Computed values

According to HSE06, ZrHf₂GeO₈ (I4̄2m, #121) has a computed energy gap of 6.1 eV.
According to PET-OMat-S (machine-learned potential), Al₈Ga₄PtCoLa₂ (I4/mmm, #139) has a volume of 19 A^3/atom.
At the HSEsol level, orthorhombic VCaO₃ shows an average DOS within approximately ±0.4 eV of the Fermi level of 0.278 states/eV per atom.
At the rVV10 level, Cl (Pbca, #61) (P = 4 GPa) (remark: doubtful: it relaxed to a cell whose proportions differ from the given one's by over 8%) shows an effective mass of electrons of 0.92 mₑ.
According to PBEsol, Ba3Au4In2 (C2/m) has a formation energy of -0.6 eV/atom.
At the r2SCAN level, Ba5SrLa2Cd8 (I4/mmm) shows a volume of 35 A^3/atom.
At the HSE06 level, GaPt₆Sc (P4/mmm, #123) shows a stiffness matrix element C33 of 316.0 GPa, a stiffness matrix element C44 of 96.29 GPa, a Poisson's ratio (Hill) of 0.340, an isotropic aggregate V_P of 4.390 km s⁻¹, a transverse elastic wave velocity in the polycrystal of 2.159 km s⁻¹ and a Debye temperature from elastic constants of 291.1 K.
According to r²SCAN+rVV10, Pt₆Ru₂Cr (C2/m, #12) (remark: not the ground state; doubtful: it includes the strain energy of another functional's geometry) has a formation energy of 0.0 eV/atom.
At the GLLB-SC level, Tl2PbBr4 (C2/m) (-1.2% uniaxial strain along [100]) shows a hole effective mass m_h* harmonically averaged over directions of 0.596 mₑ.
According to AM05, Zr6GeSb2 (P-62c) has an average DOS within approximately ±0.4 eV of the Fermi level of 0.625 states/eV per atom.
At the r2SCAN level, V₃Si (I4̄, #82) (using the Nb₃Si cell parameters) shows an average nearest-neighbor distance of 2.578 Å and a d_avg (V site to first-shell neighbours) of 2.896 Å.
According to r2SCAN, BiAlO₃ (C2/m, #12) (biaxial ε_∥ = -1%, (001) plane) has a hole effective mass m_h* harmonically averaged over directions of 1.502 mₑ, a median photon energy of the optical transitions of 6.927 eV, an E(ε) − E(0) of 1.386 meV per atom and an average in-plane normal stress (+ tensile, − compressive) of -1.588 GPa.
According to PBEsol, Al₃Co₂W (P4/mmm, #123) has a min. optical phonon freq. at Γ (imag. as negative) of 98.51 cm-1.
At the LDA level, Ti₂YS₄I (P4/mmm, #123) (biaxial ε_∥ = -1%, (001) plane) shows an average DOS within approximately ±0.2 eV of the Fermi level of 0.654 states/eV per atom.
At the PET-OMat-S (machine-learned potential) level, PdCu (R-3m) (at 6 GPa) shows a volume of 13 A^3/atom. In the lab, PdCu (Pm-3m) at ambient pressure shows a volume of 13.34 Å³/atom (diffraction).
According to HSE06, AlPdLu (Pnma, #62) has a computed energy gap of 0.0 eV.
At the PBEsol level, La₄N₂O₃ (C2/m, #12) (biaxial ε_∥ = +0.8%, (001) plane) shows a volume of 19 A^3/atom.
According to HSE06+D3(BJ), VSe₂ (P3̄m1, #164) (AFM, alternating (101̄0) planes) has a largest on-site spin moment of 1.261 Bohr magnetons.
At the PBEsol level, Mg6NiGa2 (P-62m) shows a stiffness matrix element C44 of 30.09 GPa, a Poisson's ratio (Hill) of 0.268, an isotropic aggregate V_P of 5.139 km s⁻¹, a transverse elastic wave velocity in the polycrystal of 2.892 km s⁻¹ and a Debye temperature from elastic constants of 361.9 K.
At the r²SCAN+D3(BJ) level, Mo₂ZrHfO₁₀ (P1̄, #2) shows a formation energy of -2.7 eV/atom.
At the PBEsol level, Ga₂MoW₂ (P4/mbm, #127) shows a volume of 15 A^3/atom.
According to r2SCAN, NiCdRbCsF₆ (F4̄3m, #216) (ferromagnetic order) has a magnetic moment of 0.2 Bohr magnetons per atom.
At the r2SCAN level, Ag₂ScO₄ (I4₁/a, #88) ((001) biaxial strain, ε_∥ = +2%, ε_⊥ = 0) (remark: doubtful: the average over energy may be far from the value at the Fermi level itself, and can even change the other way) shows an average DOS within approximately ±0.4 eV of the Fermi level of 0.517 states/eV per atom.
At the r2SCAN level, V₂TaGe₂ (P4/mbm, #127) (-1% uniaxial deformation along [100]) shows a volume of 15 A^3/atom.
According to PBEsol, RhAgPtNiAl4 (Pmmm) has a Debye temperature from elastic constants of 327.4 K.
At the r2SCAN level, W2Ru6SiGe3 (I4mm) shows a volume of 14 A^3/atom.
According to r2SCAN, FeCo15Ni4 (P4/mmm) has a computed energy gap of 0.0 eV.
At the PBEsol level, β-TaLi₃O₄ (+2% strain along the [001] axis, no transverse cell relaxation) shows an E(ε) − E(0) of 2.039 meV per atom and a uniaxial stress σ (positive in tension) of 4.011 GPa.
At the PBEsol level, CuMo₄Ti (F4̄3m, #216) shows a volume of 16 A^3/atom.
According to MGGAC, Sn₂ZnPbSeS₃ (Cm, #8) (remark: doubtful: the gap is so narrow that the bands may be inverted) has a hole effective mass m_h* harmonically averaged over directions of 0.246 mₑ.
At the r²SCAN+rVV10 level, PtWSe₂Te₂ (P3̄m1, #164) (remark: doubtful: differences from other cells or methods may come from unequal k-meshes, smearings or other settings) shows a modulus of rigidity (Hill average) of 24.30 GPa, a Hill-averaged Young's modulus of 60.58 GPa, a stiffness matrix element C11 of 133.4 GPa, a stiffness matrix element C12 of 28.60 GPa, a stiffness matrix element C13 of 24.76 GPa and a stiffness matrix element C33 of 29.84 GPa.
At the r2SCAN level, Pb₂Ga₂KCs (P4mm, #99) shows a mass per unit volume of 5.679 g/cc, an average nearest-neighbor distance of 3.164 Å, a lattice parameter along the a axis of 4.771 Å, a c of 9.325 Å and a mean bond length between the Ga site and its 4 nearest neighbours of 2.942 Å.